DFT results

Formula & Space group & System & measured & Functional & Remark & Result \\
\hline
monoclinic BaO$_6$Pb$_2$Zn$_3$ & C2, no. 5 & - & - & PBE0@PBE & - & calculated band gap 4.05 eV \\
hexagonal ScY(11$\bar{2}$0) surface & P$\bar{6}$m2, no. 187 & 6.9 Å film & - & LDA & - & density of states within about 0.2 eV of the Fermi energy 1.825 states/eV per atom \\
trigonal NbS$_2$Se$_2$W & P3m1, no. 156 & neutral Se on the W site ($\mathrm{Se_{W}}$), 24-atom cell & - & PBE+D3(BJ) & - & density of states within about 0.4 eV of the Fermi energy 0.510 states/eV per atom \\
monoclinic silica & Cc, no. 9 & - & formation enthalpy -907.4 kJ/mol (298.15 K, assessed thermochemical data) & PBEsol & doubtful: it includes the strain energy of another functional's geometry & formation energy from the elements -2.68 eV/atom \\
trigonal Al$_8$S$_3$Se$_3$Te$_2$ & P3m1, no. 156 & - & - & LDA & - & V/N 24.1 A^3/atom \\
delta-Pd2Al3 & P-3m1 & (0001) surface, 10.4 Å film & - & PBE & - & γ$_{surf}$ 1.42 J/m2 \\
orthorhombic AlIn$_2$P$_3$(010) surface & Imm2, no. 44 & 6.1 Å film & - & RPBE & doubtful: it includes the strain energy of another functional's geometry & γ$_{surf}$ 0.57 J/m2 \\
zinc-blende aluminum arsenide & - & neutral As on the Al site ($\mathrm{As_{Al}}$), 32-atom cell & undoped AlAs (F-43m): band gap 2.15 eV (300 K) & HSE06@PBE & - & calculated max. energy gap near E$_F$ 0.765 eV; calculated ε(lowest unoccupied) − ε(highest occupied) 0.765 eV \\
rhombohedral lithium indium oxide(11$\bar{2}$0) surface & R$\bar{3}$m, no. 166 & 6.4 Å film & LiInO2 (I41/amd): optical gap 4.0 eV (from a Tauc plot, at an unstated temperature, by diffuse reflectance, on a powder) & PBE0@PBE & - & calculated band gap 3.84 eV \\
trigonal CdHgTe$_2$(11$\bar{2}$0) surface & P3m1, no. 156 & 11.7 Å film & - & PBE+rVV10L & - & E$_{vac}$ − E$_{VBM}$ 5.19 eV \\
rhombohedral GeN$_4$Si$_2$ & R3m, no. 160 & C on the N site ($\mathrm{C_{N}}$) (site 4 of 4), 1 in 16 & - & HSE06 & - & calculated max. energy gap near E$_F$ 1.985 eV; calculated ε(lowest unoccupied) − ε(highest occupied) 0.000 eV; total spin magnetic moment of the cell 0.997 μB; highest spin magnetic moment among all atomic sites 0.348 μB \\
lead selenide & - & (110) film, about 13 Å thick, with Ge for the outermost Pb & - & r²SCAN+rVV10 & - & E$_{vac}$ − E$_{VBM}$ 5.49 eV \\
tetragonal InN$_4$Sc$_2$Y(100) surface & I$\bar{4}$m2, no. 119 & 9.4 Å film & - & PBE & - & CBM depth below vacuum 2.84 eV \\
hexagonal sodium antimonide & - & - & band gap 1.1 eV (hexagonal, Na3As type, n-type) & WC & - & calculated max. energy gap near E$_F$ 0.453 eV; calculated ε(lowest unoccupied) − ε(highest occupied) 0.453 eV \\
HfTiSn2S8 & P3m1 & neutral S vacancy (site 4 of 8), 36-atom cell, from the pure elements & - & PET-OMAD-S (machine-learned potential) & doubtful: it includes the strain energy of another functional's geometry & E$_f$ 1.53 eV \\
TiZr & - & (100) film, about 8 Å thick ({11-20} on the underlying hexagonal axes) & - & LDA & - & work function φ 3.43 eV \\